| crystal | space group | system | method | remark | result | measured |
|---|---|---|---|---|---|---|
| CsRbFe₄As₄ | Cmmm, no. 65 | - | DFT (LDA) | doubtful: it includes the strain energy of another functional's geometry | formation energy from the elements -0.25 eV/atom | - |
| RuFeCl₆ | - | atomically thin sheet | DFT-PBEsol | - | work function φ 6.11 eV | - |
| NaEuZn2 | P4/mmm | - | DFT-PBE | - | magnetic moment per atom 0.00 Bohr magnetons per atom | - |
| Pd₄SiGe₃ | Pm, no. 6 | - | PET-OMat-S (machine-learned potential) | - | formation energy from the elements -0.46 eV/atom | - |
| zinc-blende GaN | F-43m | - | r²SCAN+rVV10 | - | atomic volume 11.3 Å3/atom | GaN (P63mc): volume 11.52 Å³/atom (diffraction) |
| WTe₂ | - | atomically thin sheet, uniaxially strained in-plane by +1.6%, normal to a shortest lattice vector | Stillinger-Weber (force field) | without LO-TO splitting | highest-frequency Γ mode without LO–TO splitting 264 1/cm | - |
| Hf₂V₃N₅ | R-3m, no. 166 | - | SevenNet-l3i5 (machine-learned potential) | - | atomic volume 9.9 Å3/atom | - |
| LiAl₅S₈ | F-43m, no. 216 | - | DFT-PBE | - | hole conductivity effective mass (directional harmonic mean) 0.863 m_e; arithmetic mean of the Voigt and Reuss shear moduli 37.72 GPa; VRH-averaged elastic modulus E 97.07 GPa; c11 103.4 GPa; c12 62.14 GPa | - |
| Ni₂AuSn | Cmcm, no. 63 | +1.2% [100] uniaxial strain | DFT-PBEsol | - | atomic volume 14.3 Å3/atom | - |
| tetragonal BiOBr | P4/nmm | - | CHGNet 0.3.0+D3(BJ) (machine-learned potential) | - | c44 9.34 GPa; ν (Hill average) 0.287 | - |
| Sr₃Ru₂O₅Br₂ | I4/mmm, no. 139 | ε_biax = -3% in the (001) plane | PET-OMAD-S (machine-learned potential) | - | strain energy per atom 10.42 meV atom⁻¹; mean in-plane normal stress in the tension-positive convention -4.247 GPa | - |
| TiVO₄ | P2₁/c, no. 14 | -1.6% [100] uniaxial strain | DFT (LDA) | - | density of states within about 0.4 eV of the Fermi energy 0.443 states/eV per atom; spin polarisation of the electronic states near the Fermi level 77.35 %; maximum local spin moment 0.876 μB | - |
| CdHgBe2Te4 | P3m1 | - | optB88-vdW | - | computed bandgap energy 0.68 eV | - |
| ErPt5 | P6/mmm | -2.4% uniaxial strain along [11-20] | DFT-PBEsol | - | magnetic moment per atom 0.43 Bohr magnetons per atom | - |
| Cd3SeTe2 | I-4m2 | - | MACE-MPA-0 (machine-learned potential) | - | c44 17.86 GPa; ν (Hill average) 0.344; vL (polycrystal) 3.077 km s⁻¹; polycrystalline transverse sound velocity 1.502 km s⁻¹; Debye temperature (elastic) 154.3 K | - |
| Ga2PN | P-4m2 | at 4 GPa | DFT-PBE | - | atomic volume 15.4 Å3/atom | - |
| InI | Cmcm, no. 63 | - | r²SCAN+rVV10 | - | computed bandgap energy 1.47 eV | - |
| Ge9C | Cm | - | DFT-PBEsol | - | density of states within about 0.2 eV of the Fermi energy 0.067 states/eV per atom | - |
| LaLuAl2O6 | I-42m | +2% biaxial strain in the (001) plane | DFT-PBEsol | - | strain energy per atom 7.966 meV atom⁻¹; mean in-plane normal stress in the tension-positive convention 6.160 GPa | - |
| PbTe | Fm-3m, no. 225 | - | DFT-PBE | - | atomic volume 35.4 Å3/atom | volume 33.73 Å³/atom (diffraction) |
| WMoS₂Se₂ | P3m1, no. 156 | -4.5% (0001) biaxial strain, out-of-plane dimension fixed | GFN1-xTB (tight binding) | - | strain energy per atom 48.94 meV atom⁻¹; mean in-plane normal stress in the tension-positive convention -10.59 GPa | - |
| Ti₄Si₃Ge | P2/m, no. 10 | +1.6% [001] uniaxial strain | DFT-PBEsol | - | atomic volume 14.7 Å3/atom | - |
| HfMoN₂ | P-6m2, no. 187 | - | DFT (LDA) | - | density of states within about 0.2 eV of the Fermi energy 0.444 states/eV per atom; avg. Fermi velocity vF 4.453 10⁵ m/s | - |
| Li16Sb2N8O | R-3 | - | HSE06@PBE | - | computed Eg (direct) 3.604 eV | - |
| MnCoS | P4/nmm, no. 129 | - | DFT-PBEsol | - | atomic volume 13.3 Å3/atom | - |
| HfTi₃N₄ | P4/mmm, no. 123 | ε_biax = -0.5% in the (001) plane | SevenNet-0 (machine-learned potential) | - | atomic volume 10.1 Å3/atom | - |
| L12 NbCo₃ | - | ε_biax = -2% in the (001) plane | PET-OMAD-S (machine-learned potential) | without LO-TO splitting | highest-frequency Γ mode without LO–TO splitting 272 1/cm | - |
| Mg₂TiGeO₆ | R3, no. 146 | - | MACE-MPA-0 (machine-learned potential) | - | c44 69.95 GPa | - |
| In4PAs2Sb | P3m1 | P3m1 order with 30% unlike pairs | DFT-PBEsol | - | atomic volume 29.0 Å3/atom | - |
| Sb₂Ga₂P₃Cl₃ | Pmm2, no. 25 | - | DFT-PBEsol | - | atomic volume 22.6 Å3/atom | - |
| WMoSe₄ | - | atomically thin sheet | HSE03 | - | computed bandgap energy 1.92 eV | - |
| Sc₃GaO₆ | R3, no. 146 | +2.4% [1-100] uniaxial strain | DFT (LDA) | doubtful | hole conductivity effective mass (directional harmonic mean) 1.276 m_e | - |